Computed values

* orthorhombic ordered Cd₀.₂₅Zn₀.₇₅Se₀.₇₅Te₀.₂₅ (Pmm2, #25), +1.2% [010] uniaxial strain: HSE06 calculated smallest direct gap 1.747 eV, energy relative to the unstrained cell 0.758 meV/atom, uniaxial stress, positive in tension 0.776 GPa
* triclinic LiInSnTe₃Se (P1, #1): HSE06 calculated smallest direct gap 1.892 eV
* orthorhombic BeCdSeTe (Pmm2, #25): PBEsol (remark: doubtful) mean electronic relative permittivity 7.837, long-wavelength refractive index (mean over directions) 2.799
* tetragonal intermetallic Ta₂Co (I4/mcm, #140): PBEsol resistivity times mean free path, ρλ (along c) 12.59 10⁻¹⁶ Ω m²
* Cs2KRbAu4Se4 (Imm2), +1% uniaxial strain along [100]: PBEsol mean electronic relative permittivity 4.836, long-wavelength refractive index (mean over directions) 2.199
* trigonal Ti₃C₂N (P3̄m1, #164), +2.4% [11̄00] uniaxial strain: GFN1-xTB (tight binding) (remark: without LO-TO splitting) highest zone-center phonon 554 cm⁻¹
* TiMo3 (P4/nmm): HSE06 calculated band gap 0.00 eV
* monoclinic GaAl₃N₃As (Pm, #6), -0.8% [100] uniaxial strain: r2SCAN volume 13.1 Å³ per atom
* Ni4MnGe3 (Im-3m): LDA (remark: not the ground state) magnetic moment 0.44 μB per atom
* orthorhombic intermetallic HfNi₅ (Cmmm, #65): r2SCAN longest distance from Hf to its first shell of neighbours 2.616 Å
* trigonal sodium scandium manganese chloride (NaScMnCl₆) (P312, #149): r2SCAN+rVV10 (remark: doubtful) hole mass (harmonic mean over directions) 2.764 m_e
* tetragonal indium gallium phosphide (In₂GaP₃) (I4̄m2, #119), at 8 gigapascals: evGW@r2SCAN calculated smallest direct gap 2.308 eV
* rhombohedral CdS (cadmium monosulfide) (R3m, #160): SG4 volume 24.8 Å³ per atom; vs measured: CdS (F-43m): volume = 24.81 Å³/atom (diffraction)
* trigonal InAl₅As₃Bi₃ (P3m1, #156): SevenNet-l3i5 (machine-learned potential) volume 29.6 Å³ per atom
* tetragonal ordered Ge₀.₅Si₀.₅C (P4̄m2, #115), biaxially strained by +2% in the (001) plane: PBEsol volume 11.4 Å³ per atom
* half-Heusler ZrCoAs, biaxially strained by +2.4% in the (001) plane: SCAN0 calculated smallest direct gap 3.244 eV, energy relative to the unstrained cell 19.72 meV/atom, mean in-plane stress, positive in tension 8.244 GPa
* orthorhombic ordered Sc₀.₂₅In₀.₅Al₀.₂₅N (Amm2, #38), at 15 gigapascals: r2SCAN longest distance from Al to its first shell of neighbours 1.924 Å, change in volume -7.935 %
* NaAgF6 (R-3), -1% uniaxial strain along [1-100]: LDA calculated smallest direct gap 1.115 eV
* trigonal Ba₂SrCaTa₂O₉ (P3̄m1, #164): MACE-MPA-0+D3(BJ) (machine-learned potential) (remark: doubtful: the cell and its end members may not have kept one structure) energy of mixing from Ba3CaTa2O9 and Sr3CaTa2O9 in the P-3m1 structure -4.429 meV/atom
* LaPd2Si (R-3m), on the lattice of LaPd2Ga: optB88-vdW lowest optical phonon at the zone centre (negative if imaginary) 83.05 cm⁻¹
* tetragonal copper mercury aluminum sulfide (CuHg₂AlS₄) (I4̄, #82): PBEsol volume 21.3 Å³ per atom
* FeAsS4 (C2/m): r2SCAN+rVV10 (remark: not the ground state) density 3.884 g/cm³, mean distance to the nearest neighbour 2.295 Å, lattice constant a 11.47 Å, lattice constant b 3.328 Å, lattice constant c 5.882 Å, β of the conventional cell 99.51 °
* tetragonal Na₂Fe₂OTe₂ (I4/mmm, #139): PBEsol magnetic moment 1.11 μB per atom
* tetragonal intermetallic FeIr₃ (P4/mmm, #123), biaxially strained by +2.25% in the (001) plane: PBEsol+SOC density of states within about 0.4 eV of the Fermi level 1.108 states/eV per atom, largest spin moment on one atom 2.417 μB, largest orbital moment on one atom, in size 0.117 μB
* Heusler HfNi₂Ga: LDA volume 13.1 Å³ per atom; vs measured: volume = 13.81 Å³/atom (diffraction)
* hexagonal niobium nickel germanide (NbNiGe) (P6₃mc, #186): PET-OMat-S (machine-learned potential) lowest optical phonon at the zone centre (negative if imaginary) 136.9 cm⁻¹
* Mn4Al3In (I4/mmm): MACE-MPA-0 (machine-learned potential) (remark: doubtful: it relaxed to a cell whose proportions differ from the given one's by over 8%) formation energy -0.12 eV per atom
* monoclinic SiC (carborundum) (C2/m, #12), -3.6% [100] uniaxial strain: LDA energy relative to the unstrained cell 18.54 meV/atom, uniaxial stress, positive in tension -15.40 GPa
* monoclinic Au₂MgSiSe₂Te₂ (C2, #5): B3LYP calculated smallest direct gap 2.768 eV
* Co2AlGe2 (P-3m1), +1% biaxial strain in the (0001) plane: HSE06 volume 13.2 Å³ per atom
* tetragonal hafnium nickel silicide (HfNiSi₂) (P4/nmm, #129): LDA formation energy -0.72 eV per atom
* tetragonal TiHf₂CN₂ (I4mm, #107), using the TiNb₂CN₂ cell parameters: PBEsol phonon-limited resistivity at 300 K 16.5 μΩ cm